Computed values

Within PET-OMat-S (machine-learned potential), lanthanum copper aluminum silicide (LaCuAlSi$_2$) [I$\bar{4}$m2] (remark: without LO-TO splitting) is found to have a highest zone-center phonon of 361 cm⁻¹.
Within GGA-PBEsol, the point defect F$_{B}$ in NpB$_2$C [R$\bar{3}$m] (1/12 substitution) is found to have a density of states within about 0.4 eV of the Fermi level of 1.271 states/eV per atom, a spin polarisation near the Fermi level of 72.49 %, a net spin moment of the cell of 19.67 μB and a largest spin moment on one atom of 2.891 μB.
Within HSE, LiAg$_2$PSe$_4$ [I$\bar{4}$2m] is found to have a formation energy of -0.42 eV per atom.
Within optB86b-vdW+U, YScGa intermetallic [P4/nmm] is found to have a density of states within about 0.4 eV of the Fermi level of 1.251 states/eV per atom.
Within DFT-LDA, LaPdGaAl intermetallic [R3m] (remark: doubtful: it includes the strain energy of another functional's geometry) is found to have a formation energy of -0.71 eV per atom.
Al$_2$Ga$_4$SeS$_5$ [Cm] was studied in rMS-RPBEl (remark: doubtful: it includes the strain energy of another functional's geometry), where its formation energy equals -0.65 eV per atom.
an ordered Cd$_{0.5}$Hg$_{0.5}$S(11$\bar{2}$0) slab [P3m1] (4.1 Å thick film) was studied in r²SCAN, where its electron affinity equals 3.84 eV.
Within GGA-PBEsol, the neutral point defect Va$_{Al}$ (4-fold site) in InAl$_2$B$_3$N$_6$ [Cm] (36-atom simulation cell, with respect to the elemental phases) is found to have a formation energy of 7.16 eV.
a TaAsTe(001) slab [Immm] (19.3 Å thick film) was studied in GGA-PBEsol, where its calculated band gap equals 0.00 eV.
Within PET-OMat-S (machine-learned potential), a (10$\bar{1}$0)-oriented surface of Zr$_2$RuGa$_3$ intermetallic [P6$_3$/mmc] (4.5 Å thick film) is found to have a surface energy of 1.42 J/m².
The (10-11) surface of RaCa2As2 [P-3m1] (11.2 Å film) was studied in GGA-PBEsol, where its surface energy equals 0.45 J/m².
A (010)-oriented surface of Sr$_2$CaAu intermetallic [Pnma] (10.3 Å thick film) was studied in r2SCAN+D3(BJ), where its surface energy equals 0.53 J/m².
IrRhAu4Zn10 [Cmmm] was studied in GGA-PBEsol, where its density equals 12.51 g/cm³, its mean distance to the nearest neighbour equals 2.648 Å, its lattice constant a equals 5.630 Å, its lattice constant b equals 14.57 Å, its lattice constant c equals 5.621 Å and its mean distance from Ir to its 12 nearest neighbours equals 2.694 Å.
A neutral Sc vacancy (3-fold site) in Sc3P2Bi [P63/mmc] (36-atom cell) was studied in r2SCAN+SOC, where its density of states within about 0.4 eV of the Fermi level equals 0.331 states/eV per atom.
The point defect Cd$_{In}$ (8-fold site) in La$_3$YIn$_4$ intermetallic [P4/mmm] (1/16 substitution) was studied in r²SCAN, where its substitution energy equals 0.44 eV.
Within HSE, the (001) surface of Fe3N2 [Pnma] (22.0 Å film) is found to have a magnetic moment of 1.88 μB per atom.
Within r²SCAN, the (100) surface of TiAl6 [C2/m] (4.7 Å film) is found to have a work function of 3.94 eV.
Within MACE-MPA-0 (machine-learned potential), the neutral point defect Va$_{P}$ (site 6 of 8) in ordered In$_{0.125}$Ga$_{0.75}$Al$_{0.125}$P [P1] (32-atom simulation cell, with respect to the elemental phases) is found to have a formation energy of 1.47 eV.
Within DFT-LDA, a (0001)-oriented slab of iron cobalt germanide (Fe$_2$Co$_2$Ge) (≈12-Å-thick layer with the outermost Fe substituted by Ni, indices in the ordered crystal's lattice basis) is found to have a calculated band gap of 0.00 eV.
A (10$\bar{1}$0)-oriented surface of hafnium aluminum arsenide (Hf$_6$AlAs$_2$) [P$\bar{6}$2m] (12.5 Å thick film) was studied in TM, where its calculated band gap equals 0.00 eV.
The neutral point defect Cl$_{Au}$ in francium gold chloride (Fr$_4$AuCl$_3$) [Cmmm] (calculated in a cell of 32 atoms) was studied in HSE, where its calculated widest gap near the Fermi level equals 3.849 eV and its calculated gap between filled and empty levels equals 3.849 eV.
manganese gallium germanide (MnGaGe) [I4/mmm] was studied in DFT-LDA, where its magnetic moment equals 0.78 μB per atom. When MnGaGe (P4/nmm) is measured, the net moment is 0.553 μB/atom (at 4.2 K, from the saturation magnetisation).
As substituting for P (site 4 of 8) in InAl7P8 [Cm] (1 in 24) was studied in HSE, where its calculated widest gap near the Fermi level equals 1.700 eV and its calculated gap between filled and empty levels equals 1.700 eV.
The point defect Ni$_{Ag}$ in chalcopyrite silver aluminum telluride (1/8 substitution) was studied in r2SCAN+rVV10 (remark: doubtful: it includes the strain energy of another functional's geometry), where its substitution energy equals 0.70 eV.